| compound | space group | case | experiment | functional | theoretical band gap [eV] |
|---|---|---|---|---|---|
| hexagonal TaGe$_{2}$ (tantalum digermanide) | P6$_{2}$22, #180 | (0001) facet, film 4.5 angstroms in thickness | bulk TaGe2 (C40, P6222): band gap 0 eV (a metal, no gap) | PBE | 0.00 |
| hexagonal SrAlSi | P$\bar{6}$m2, #187 | - | SrAlSi (phase not stated): band gap 0 eV (a metal, no gap) | r2SCAN+D4 | 0.00 |
| orthorhombic ordered In$_{0.8}$Ga$_{0.2}$P | Imm2, #44 | - | In0.8Ga0.2P (alloy, F-43m): band gap 1.54 eV (single crystal, 300 K, direct, absorption) | optB88-vdW | 0.81 |
| rhombohedral CoNiSi$_{4}$(11$\bar{2}$0) slab | R$\bar{3}$m, #166 | film 3.8 angstroms in thickness | - | rev-vdW-DF2 | 0.00 |
| L1₂-ordered AgPt$_{3}$ | - | - | - | WC | 0.00 |
| InAs (indium arsenide) | - | slab cut parallel to the (110) plane, t ≈ 11 Å, outermost As atoms replaced with Sb | - | HSE06 | 1.03 |
| Li4SrP2 | R-3m | - | - | SCAN | 1.37 |
| Zn₃CdSSeTe₂ | Pmm2, #25 | - | - | r2SCAN+rVV10 | 1.11 |
| HfSnO4 | Cmmm | (100) surface, 13.7 Å film | - | HSE06@PBE | 3.01 |
| ZrInN2 | P4/mmm | - | - | r2SCAN | 0.00 |
| cubic aluminum arsenide | - | - | band gap 2.2 eV (0 K) | HSEsol | 2.05 |
| monoclinic Hf$_{2}$ZrSe$_{6}$ | C2/m, #12 | - | - | PBE0@PBE | 1.57 |
| CuPt-ordered Ga$_{0.5}$Al$_{0.5}$As(11$\bar{2}$0) slab | - | film 4.1 angstroms in thickness | - | HSE06 | 2.46 |
| cubic Zn$_{4}$SO$_{3}$ | Pm$\bar{3}$m, #221 | - | - | r2SCAN | 1.48 |
| MnNiTe2 | P-3m1 | - | - | PBE | 0.00 |
| WSSe | P-3m1 | sheet, 1 layer | WSSe (P3m1): optical gap 1.9 eV (film, 1 layer, 0 K, photoluminescence) | HSE06@PBE | 2.36 |
| tetragonal YSc$_{2}$InN$_{4}$(100) slab | I$\bar{4}$m2, #119 | film 11.6 angstroms in thickness | - | PW91 | 1.00 |
| 2H-tungsten disulfide | - | two-dimensional crystal, 1-layer | WS2 (P63/mmc): optical gap 1.98 eV (nanostructure, 1 layer, room-temperature photoluminescence) | HSE06@PBE | 2.43 |
| Ir2Cu | I4/mcm | (101) surface, 5.3 Å film | - | PW91 | 0.00 |
| hexagonal ZnTe (zinc telluride) | P6$_{3}$mc, #186 | - | ZnTe (phase not stated): band gap 2.26 eV (300 K, direct; zincblende and wurtzite not distinguished) | PBEsol | 1.29 |
| rock-salt zinc oxide | - | - | ZnO (P63mc): band gap 3.44 eV | PBE+D3 | 0.85 |
| rhombohedral Li$_{2}$Ag$_{2}$Cl$_{3}$Br(11$\bar{2}$0) slab | R3m, #160 | film 5.7 angstroms in thickness | - | revPBE+D3(BJ) | 2.87 |
| TaCrN2 | P-6 | - | - | r2SCAN | 0.00 |
| ZnPTe3 | C2/m | - | - | PBE+D3(BJ) | 0.17 |